HgZn2Sn3P6 (P-4m2, no. 115), -1% (110) biaxial strain by DFT-PBE → unit-cell edge length a 4.086 angstrom, cell parameter along the c axis 17.24 angstrom, crystal density 5.040 g/cm^3, average nearest-neighbor distance ⟨d_NN⟩ 2.473 angstrom, shortest Zn nearest-neighbour distance 2.397 angstrom, longest Zn bond length in the first coordination shell 2.397 angstrom
elpasolite Cs2LiYCl6 (Fm-3m, no. 225) by DFT-PBE → unit-cell edge length a 10.61 angstrom, crystal density 3.192 g/cm^3, average nearest-neighbor distance ⟨d_NN⟩ 2.869 angstrom, shortest Li nearest-neighbour distance 2.660 angstrom, longest Li bond length in the first coordination shell 2.660 angstrom [expt.: a = 10.486 Å (diffraction), density 3.31 g/cm³]
Zr3Ag3Hg2 (Pmm2, no. 25), at 8 GPa by DFT-PBEsol → unit-cell edge length a 4.870 angstrom, unit-cell edge length b 5.775 angstrom, cell parameter along the c axis 5.189 angstrom, crystal density 11.36 g/cm^3, average nearest-neighbor distance ⟨d_NN⟩ 2.859 angstrom, shortest Ag nearest-neighbour distance 2.808 angstrom
PbCdTe2 (I4/mcm, no. 140), at 4.5 GPa by DFT-r2SCAN → unit-cell edge length a 7.841 angstrom, cell parameter along the c axis 7.275 angstrom, crystal density 8.535 g/cm^3, average nearest-neighbor distance ⟨d_NN⟩ 2.971 angstrom, shortest Pb nearest-neighbour distance 3.368 angstrom, longest Pb bond length in the first coordination shell 3.921 angstrom
TiZr2NbSi4 (Pmmm, no. 47) by DFT-PBE → unit-cell edge length a 3.760 angstrom, unit-cell edge length b 4.664 angstrom, cell parameter along the c axis 7.611 angstrom, crystal density 5.419 g/cm^3, average nearest-neighbor distance ⟨d_NN⟩ 2.642 angstrom
InNbS4 (R-3m), at 10 GPa by DFT-PBEsol → unit-cell edge length a 4.214 angstrom, cell parameter along the c axis 20.94 angstrom, crystal density 5.197 g/cm^3, average nearest-neighbor distance ⟨d_NN⟩ 2.481 angstrom, shortest In nearest-neighbour distance 2.655 angstrom, longest In bond length in the first coordination shell 2.655 angstrom
Hf4SSe7 (Cm, no. 8), +2.4% (100) biaxial strain by PBE+D3(BJ) → unit-cell edge length a 24.78 angstrom, unit-cell edge length b 3.795 angstrom, cell parameter along the c axis 6.555 angstrom, crystal density 7.252 g/cm^3, average nearest-neighbor distance ⟨d_NN⟩ 2.654 angstrom, shortest Se nearest-neighbour distance 2.682 angstrom
HfMoN2 (P-3m1, no. 164), +3% (0001) biaxial strain by DFT-PBE → unit-cell edge length a 3.050 angstrom, cell parameter along the c axis 5.704 angstrom, crystal density 10.93 g/cm^3, average nearest-neighbor distance ⟨d_NN⟩ 2.260 angstrom, shortest N nearest-neighbour distance 2.254 angstrom, longest N bond length in the first coordination shell 2.278 angstrom
NiPt (P-6m2, no. 187), uniaxially strained by +2.4% along [0001] by DFT-PBEsol → unit-cell edge length a 2.664 angstrom, cell parameter along the c axis 4.285 angstrom, crystal density 16.00 g/cm^3, average nearest-neighbor distance ⟨d_NN⟩ 2.637 angstrom, shortest Pt nearest-neighbour distance 2.637 angstrom, longest Pt bond length in the first coordination shell 2.664 angstrom
Ti2Si3C5 (P3m1, no. 156), uniaxially strained by +0.5% along [0001] by DFT-PBEsol → unit-cell edge length a 3.164 angstrom, cell parameter along the c axis 13.08 angstrom, crystal density 3.514 g/cm^3, average nearest-neighbor distance ⟨d_NN⟩ 1.922 angstrom, shortest Si nearest-neighbour distance 1.867 angstrom, longest Si bond length in the first coordination shell 1.926 angstrom
BCT-ZnO, +3% (001) biaxial strain by DFT-PBEsol → unit-cell edge length a 5.693 angstrom, cell parameter along the c axis 3.151 angstrom, crystal density 5.292 g/cm^3, average nearest-neighbor distance ⟨d_NN⟩ 1.958 angstrom, shortest Zn nearest-neighbour distance 1.958 angstrom, longest Zn bond length in the first coordination shell 2.025 angstrom [expt.: unstrained ZnO (zincite, P63mc): density 5.68 g/cm³ (from specific gravity)]
NiAs-type CrSb by DFT-PBEsol → unit-cell edge length a 3.946 angstrom, cell parameter along the c axis 5.729 angstrom, crystal density 7.469 g/cm^3, average nearest-neighbor distance ⟨d_NN⟩ 2.691 angstrom, shortest Cr nearest-neighbour distance 2.691 angstrom, longest Cr bond length in the first coordination shell 2.865 angstrom [expt.: a = 4.11, c = 5.44 Å (NiAs type), density 7.11 g/cm³ (hexagonal, 298 K)]
Sr3ZrTi2O9 (P-3m1, no. 164), -0.75% (11-20) biaxial strain by DFT-PBEsol → unit-cell edge length a 5.590 angstrom, cell parameter along the c axis 6.846 angstrom, crystal density 5.289 g/cm^3, average nearest-neighbor distance ⟨d_NN⟩ 2.109 angstrom, shortest Sr nearest-neighbour distance 2.747 angstrom, longest Sr bond length in the first coordination shell 2.866 angstrom
CuPt-ordered In2AsSb, -0.75% (10-10) biaxial strain by DFT-PBEsol → unit-cell edge length a 4.473 angstrom, cell parameter along the c axis 21.72 angstrom, crystal density 5.684 g/cm^3, average nearest-neighbor distance ⟨d_NN⟩ 2.677 angstrom, shortest Sb nearest-neighbour distance 2.767 angstrom, longest Sb bond length in the first coordination shell 2.810 angstrom
GaAl2F9 (P4/mmm), -1% uniaxial strain along [110] by DFT-PBEsol → unit-cell edge length a 3.702 angstrom, cell parameter along the c axis 11.07 angstrom, crystal density 3.226 g/cm^3, average nearest-neighbor distance ⟨d_NN⟩ 1.832 angstrom, shortest Ga nearest-neighbour distance 1.851 angstrom, longest Ga bond length in the first coordination shell 1.925 angstrom
GaAlN2 (P3m1, no. 156), -1% (0001) biaxial strain by DFT-PBE → unit-cell edge length a 3.140 angstrom, cell parameter along the c axis 15.49 angstrom, crystal density 4.695 g/cm^3, average nearest-neighbor distance ⟨d_NN⟩ 1.916 angstrom, shortest Al nearest-neighbour distance 1.904 angstrom, longest Al bond length in the first coordination shell 1.910 angstrom